First-principles data

stishovite (SiO2), at 9 GPa | PBE+D3(BJ) | calculated energy band gap 5.5 eV; vs experimental value: SiO2 (P42/mnm) at ambient pressure: optical gap = 8.75 eV (single crystal, 290 K, optical absorption threshold)
Ta2MoS5Se, 2D sheet | PBE (remark: doubtful) | electron affinity χ 5.6 eV
Nb2SeTe3, sheet, +1.6% uniaxial strain along a shortest lattice vector | r2SCAN | density of electronic states g(E) within roughly 0.2 eV on either side of the Fermi level 0.689 states/eV per atom | E_strained − E_unstrained 1.895 meV atom⁻¹ | uniaxial stress as force per unit width (positive for tension) 1.135 N/m
orthorhombic KLiTa2O6 (potassium lithium tantalum oxide) [Pmm2, #25] | PBE | total (electronic + ionic) dielectric constant 51